Calculated properties

formula & space group & case & theory & remark & result & measured \\
\hline
CdYAsSe & R3m & - & DFT (PBEsol) & - & calculated band gap 0.81 eV & - \\
CuAu-I-type MnPd & - & uniaxial strain ε = -0.75% along [110] & DFT-LDA & - & volume 13.5 Å³/atom & unstrained MnPd (P4/mmm): volume 14.84 Å³/atom (diffraction) \\
Bi2CrAlO6 & R3 & - & HSE06 hybrid DFT & - & magnetic moment 0.30 μB/atom & - \\
Y4Au3Li & P4/mmm & - & vdW-DF3-opt1 & - & calculated band gap 0.00 eV & - \\
BaScSe2 & R-3m & - & r2SCAN meta-GGA & - & formation energy -2.03 eV/atom & - \\
Nb3Ru & Fm-3m & - & optB88-vdW & doubtful: differences from other cells or methods may come from unequal k-meshes, smearings or other settings & lowest optical phonon at the zone centre (negative if imaginary) 187.1 cm⁻¹ & - \\
Rb5CuSbAs & R3m & - & rev-vdW-DF2 & - & formation energy -0.34 eV/atom & - \\
La2CdCu & P4/mmm & at the lattice parameters of La2AgCu & DFT (PBEsol) & - & lowest optical phonon at the zone centre (negative if imaginary) 79.74 cm⁻¹ & - \\
Ge4RuP4 & P1 & -3% equibiaxial strain in (001) & TPSS & - & calculated band gap 1.15 eV & - \\
Pt2Mo-type VNi2 & Immm & -0.8% equibiaxial strain in (001) & r2SCAN meta-GGA & - & lattice constant a 2.483 Å; lattice constant b 3.503 Å; lattice constant c 7.581 Å; density 8.480 g/cm³; mean distance to the nearest neighbour 2.482 Å; shortest distance from Ni to its first shell of neighbours 2.482 Å & VNi2 (Immm): a = 2.559, b = 3.549, c = 7.641 Å (diffraction, on the paper's own axes) \\
InGaAl2N4 & I-4 & -1.5% equibiaxial strain in (001) & DFT (PBEsol) & - & energy relative to the unstrained cell 4.198 meV/atom; mean in-plane stress, positive in tension -3.684 GPa & - \\
AlGaAs2O8 & I-4m2 & - & r2SCAN+D3(BJ) & - & volume 10.0 Å³/atom & - \\